First-principles data

r2SCAN+D3(BJ) predicts that C14H8Se2 (P2_1/c) (at 1.5 GPa) has a theoretical E_g^dir of 2.504 eV.
GW (G0W0 from r2SCAN) gives NbOBrI2 (C2/m) (at 4 GPa) a theoretical E_g^dir of 1.916 eV.
DFT-LDA gives CaAl2O4 (P2_1/m) (remark: doubtful: it includes the strain energy of another functional's geometry) a ΔH_f of -3.41 eV atom⁻¹. Experiment gives CaAl2O4 (P21/c) a formation enthalpy of -2327 kJ/mol (298 K).
r²SCAN gives CuAl (R-3m) a ΔH_f of -0.12 eV atom⁻¹. In the lab, CuAl (η2, C2/m) shows a formation enthalpy of -39.9 kJ/mol, or -0.207 eV/atom.
BEEF-vdW predicts that Sc3MoCo4 (P4/mmm) (remark: doubtful: it includes the strain energy of another functional's geometry) has a ΔH_f of -0.22 eV atom⁻¹.
AM05 predicts that Pd5AuBi4 (Immm) (at 8 GPa) has a theoretical bandgap of 0.00 eV.
revTPSS gives hcp Hf (P6_3/mmc) (remark: doubtful) a mean Fermi velocity ⟨v_F⟩ of 3.633 10⁵ m/s.
EAM (force field) gives Co4PtPd2Ni3 (P4mm) a softest optical mode frequency at q = 0 (negative if unstable) of 51.29 cm⁻¹.
r2SCAN+rVV10 gives Mg4Ir8Al3Si (Pm-3m) an atomic volume of 13.6 Å^3/atom.
GGA-PBEsol gives WTi3O8 (Immm) (+1.2% biaxial strain in the (001) plane) (remark: doubtful) an E(ε) − E(0) of 4.991 meV atom⁻¹ and an average in-plane normal stress (+ tensile, − compressive) of 6.642 GPa.
rVV10 gives C12H8N2O4 (P-1) (at 4 GPa) (remark: doubtful) a CBM effective mass of 1.19 m_0.
GGA-PBEsol gives FePtPd2 (P3m1) an average DOS within approximately ±0.2 eV of the Fermi level of 0.935 states/eV per atom, a mean Fermi velocity ⟨v_F⟩ of 3.795 10⁵ m/s, a spin polarization near the Fermi level of -1.17 % and a maximum spin magnetic moment on a single atom of 2.921 Bohr magnetons.
r2SCAN+rVV10+SOC predicts that ZrGa12 (Fm-3m) has an atomic volume of 21.7 Å^3/atom.
r²SCAN gives PdCuAuIn (Pmmm) (at 4.5 GPa) an average DOS within approximately ±0.2 eV of the Fermi level of 0.353 states/eV per atom and a mean Fermi velocity ⟨v_F⟩ of 7.973 10⁵ m/s.
rev-vdW-DF2 predicts that TiSeS4 (P2/m) has a median photon energy of the optical transitions of 1.924 eV.
DFT-LDA predicts that VBr3 (C2/m) (on the lattice of VCl3) has a net magnetization of 0.50 μB per atom.
r²SCAN gives In2SnGeGa2S6 (Amm2) an atomic volume of 21.0 Å^3/atom.
HSE06+D3 predicts that urea (CH4N2O) has a theoretical bandgap of 6.69 eV. In the lab, CH4N2O (P-421m) shows an optical gap of 6.18 eV (optical data).
CHGNet 0.3.0+D3(BJ) (machine-learned potential) predicts that MgTa2O6 (C2/m) has a softest optical mode frequency at q = 0 (negative if unstable) of -137.3 cm⁻¹.
GGA-PBEsol gives NbTa2Fe3 (P4/mmm) a net magnetization of 0.44 μB per atom.
r²SCAN predicts that Ru4CoIr7 (C2) (-3.6% uniaxial strain along [010], other dimensions held) has a nearest-neighbor distance averaged over all atoms of 2.569 Å, a minimum first-shell distance around Ru of 2.559 Å and a maximum first-shell bond length around ruthenium of 2.696 Å.
SevenNet-0 (machine-learned potential) predicts that In2GaAs3 (C2/m) (+2% biaxial strain in the (001) plane, other dimensions held) (remark: doubtful: this method may have relaxed the cell to another structure than the given one) has an E(ε) − E(0) of 5.744 meV atom⁻¹ and an average in-plane normal stress (+ tensile, − compressive) of 1.857 GPa.
MS0 gives Pb2SnZnS4 (Pm) a theoretical E_g^dir of 2.014 eV.
r²SCAN gives B19 VPt (Pmma) (+3.6% uniaxial strain along [100], other dimensions held) a mean Fermi velocity ⟨v_F⟩ of 3.070 10⁵ m/s and a σ (uniaxial, tension positive) of 14.11 GPa.